{"formula": "Be3ZnO4", "sg": "I-42m, #121", "case": "+1.5% biaxial strain in the (001) plane", "xc": "GW (G₀W₀@PBE)", "theoretical band gap [eV]": 6.77}
{"formula": "Hf2TiVO8", "sg": "Cm, #8", "case": "+2% biaxial strain in the (100) plane, other dimensions held", "xc": "PBEsol", "remark": "doubtful: the gap is so narrow that the bands may be crossed or inverted", "theoretical band gap [eV]": 0.04}
{"formula": "berthierite (FeSb2S4)", "case": "+1.2% biaxial strain in the (001) plane", "xc": "PBE0", "theoretical band gap [eV]": 2.39}
{"formula": "Mg2Cd4S3Se3", "sg": "P3m1, #156", "case": "at 4 GPa", "xc": "HSE06@PBE", "theoretical band gap [eV]": 2.01}
{"formula": "HfWO5", "sg": "Pmn21", "case": "at 5 GPa", "xc": "PBE", "theoretical band gap [eV]": 0.84}
{"formula": "Pb2ZrTiO6", "sg": "Fm-3m", "xc": "HSE06", "theoretical band gap [eV]": 3.56}
{"formula": "In4S3Te3", "sg": "P2/m", "xc": "HSE06", "theoretical band gap [eV]": 0.00}
{"formula": "hexagonal InGaO3", "sg": "P63/mmc, #194", "case": "+2% biaxial strain in the (0001) plane", "xc": "GW (G₀W₀@PBE)", "theoretical band gap [eV]": 2.64, "expt.": "unstrained InGaO3 (β-Ga2O3 type, C2/m): band gap = 3.3 eV (approximate)"}
{"formula": "YbMg2Bi2", "sg": "P-3m1, #164", "case": "+2.4% biaxial strain in the (0001) plane, other dimensions held", "xc": "HSE06", "remark": "4f levels left out", "theoretical band gap [eV]": 0.59, "expt.": "unstrained YbMg2Bi2 (P-3m1): band gap = 0.3 eV (powder, thermal gap from Arrhenius fit of intrinsic resistivity)"}
{"formula": "tungsten disulfide (WS2)", "sg": "P63/mmc, #194", "case": "+3.6% biaxial strain in the (0001) plane, other dimensions held", "xc": "PBE+D3(BJ)", "theoretical band gap [eV]": 0.58, "expt.": "WS2 (P63/mmc): band gap = 1.3 eV (single crystal, p-type)"}
{"formula": "InAl2Sb3", "sg": "I-4m2, #119", "xc": "PBE", "theoretical band gap [eV]": 0.82}
{"formula": "LiIrF6", "sg": "R-3, #148", "xc": "PBE", "theoretical band gap [eV]": 0.00}
{"formula": "ordered AlP0.5As0.5", "sg": "P3m1, #156", "case": "+1.2% shear strain between [1-100] and [0001]", "xc": "GW (G₀W₀@LDA)", "theoretical band gap [eV]": 2.19}
{"formula": "Ga3B3N4As2", "sg": "P3m1, #156", "xc": "r2SCAN", "theoretical band gap [eV]": 0.00}
{"formula": "NbSe2", "case": "sheet", "xc": "HSE06", "theoretical band gap [eV]": 0.00}
{"formula": "Mo3NbN4", "sg": "Cmmm, #65", "xc": "PBEsol", "theoretical band gap [eV]": 0.00}